1. CoNi$_3$Si$_2$ [P2$_1$/m], +1.2% isotropic strain within the (001) plane: PET-OMat-S (machine-learned potential) energy relative to the unstrained cell 2.951 meV/atom, mean in-plane stress, positive in tension 3.566 GPa
2. Pb$_4$C$_3$Ge [Cm]: SevenNet-0 (machine-learned potential) shear modulus (Hill average) 10.75 GPa, Young's modulus (Hill average) 29.68 GPa
3. α-quartz germanium dioxide [P3$_2$21]: GGA-PBEsol volume 14 Å³/atom; vs lab value: volume 13.54 Å³/atom (298 K, diffraction)
4. RuCo$_2$NiSi$_8$ [C2/m]: MS2 density of states within about 0.4 eV of the Fermi level 0.335 states/eV per atom
5. TiWCO [R3m]: GGA-PBEsol energy of formation -1.2 eV/atom
6. HgPSeS2, sheet, on the lattice of HgSbSeS2: GGA-PBE ionization energy 6.1 eV
7. Bi2RuAlO6 [C2/m], at 3 GPa: GGA-PBEsol volume 11 Å³/atom
8. ZrPt$_3$Se$_5$Te$_3$ [P3m1], +2% isotropic strain within the (0001) plane: PBE+D3(BJ) strain normal to the (0001) plane -2.159 %
9. TaW [Cmmm]: WC volume 17 Å³/atom
10. RuPd$_2$NiSi$_4$ [Pm]: LDA calculated band gap 0.0 eV
11. Sr$_2$BiAsO$_6$ [I4/m], (001) plane strained biaxially by -4.5%, remaining dimensions unchanged: GGA-PBE mean distance to the nearest neighbour 2.023 Å, shortest distance from O to its first shell of neighbours 1.823 Å, longest distance from O to its first shell of neighbours 1.901 Å
12. PdCoSi$_2$ [Pmn2$_1$]: MACE-MPA-0 (machine-learned potential) (remark: without LO-TO splitting) top optical phonon 378 cm-1
13. La$_2$Rh$_2$Li [P4/mbm]: GGA-PBEsol density of states within about 0.2 eV of the Fermi level 0.762 states/eV per atom, shear modulus (Hill average) 15.38 GPa, Young's modulus (Hill average) 42.90 GPa, elastic constant C11 74.87 GPa, elastic constant C12 57.44 GPa, elastic constant C13 63.51 GPa
14. Ag$_6$Ti$_2$CrF$_{18}$ [P$\bar{3}$m1]: PBE+U lattice constant a 10.03 Å, lattice constant c 4.888 Å
15. FeSe (iron selenide) [P4/nmm]: rev-vdW-DF2 (remark: doubtful) resistivity times mean free path, ρλ (in the basal plane) 12.04 10⁻¹⁶ Ω m², resistivity times mean free path, ρλ (along c) 245.0 10⁻¹⁶ Ω m²
16. ordered Mg$_{0.5}$Hg$_{0.5}$Se [P3m1]: vdW-DF-cx volume 29 Å³/atom
17. Al$_2$O$_3$ (alumina) [R3m], +1.5% axial strain along [11$\bar{2}$0] at fixed cross-section: r²SCAN calculated smallest direct gap 4.628 eV; vs lab value: unstrained Al2O3 (hR10, R-3c): band gap 8.7 eV (ceramic, >99% purity)
18. YSc2InN4 [I-4m2], +1.5% biaxial strain in the (001) plane, other dimensions held: r²SCAN lowest optical phonon at the zone centre (negative if imaginary) 108.2 cm⁻¹
19. tetragonal rutile tin dioxide, +2% axial strain along [100] at fixed cross-section: HSE06@PBE calculated smallest direct gap 2.519 eV; vs lab value: unstrained SnO2 (rutile, P42/mnm): band gap 3.7 eV
20. NbWMoSi6 [Fmm2], +1.6% biaxial strain in the (001) plane, other dimensions held: LDA density of states within about 0.2 eV of the Fermi level 0.300 states/eV per atom
21. PbCdS$_2$ [P4/mmm], under 1.5 GPa: SCAN density of states within about 0.2 eV of the Fermi level 0.102 states/eV per atom
22. ordered AgLiTa$_{1.5}$Nb$_{0.5}$O$_6$ [R3], +0.8% isotropic strain within the (0001) plane: GGA-PBEsol strain normal to the (0001) plane -0.610 %
23. InScAl$_2$Se$_6$ [Cm]: MACE-MPA-0+D3(BJ) (machine-learned potential) (remark: without LO-TO splitting) top optical phonon 354 cm-1
24. Hf2ZrSe6 [P-3m1]: GGA-PBE volume 24 Å³/atom
25. SiO$_2$ (silica) [P6$_2$22], -2% isotropic strain within the (0001) plane: PBE+D3(BJ) calculated smallest direct gap 5.848 eV; vs lab value: unstrained SiO2 (P42/mnm): optical gap 8.75 eV (single crystal, 290 K, optical absorption threshold)
26. ScCuTe$_2$ [P3m1], +2% axial strain along [11$\bar{2}$0] at fixed cross-section: PET-OMat-S+D3(BJ) (machine-learned potential) energy relative to the unstrained cell 2.952 meV/atom, uniaxial stress, positive in tension 1.861 GPa
27. TiAg [P4/nmm], at the lattice parameters of TiCu: optB88-vdW density of states within about 0.2 eV of the Fermi level 0.470 states/eV per atom, mean Fermi velocity 4.807 10⁵ m/s
28. h-boron nitride [P6$_3$/mmc], initially P63/mmc: HSE06@PBE calculated band gap 4.8 eV; vs lab value: band gap 6.1 eV (h-BN)
29. MnFe$_2$Ni [P4/mmm], -2% [001] uniaxial strain: MEAM (force field) energy relative to the unstrained cell 1.127 meV/atom, uniaxial stress, positive in tension -1.461 GPa
30. HfZr$_2$Ta$_2$N$_5$ [R$\bar{3}$m]: GGA-PBE density of states within about 0.2 eV of the Fermi level 0.344 states/eV per atom
31. Cu2InAlO4 [P2/m]: GGA-PBEsol hole mass (harmonic mean over directions) 1.123 m_e, shear modulus (Hill average) 54.74 GPa, Young's modulus (Hill average) 146.9 GPa, Poisson's ratio (Hill average) 0.342, longitudinal speed of sound in a polycrystal 6.229 km/s
32. ordered In$_{0.5}$Ga$_{0.5}$Se$_{0.25}$Te$_{0.75}$ [Fmm2], +1.5% isotropic strain within the (100) plane: RPBE hole mass (harmonic mean over directions) 0.454 m_e, energy relative to the unstrained cell 2.670 meV/atom, mean in-plane stress, positive in tension 0.467 GPa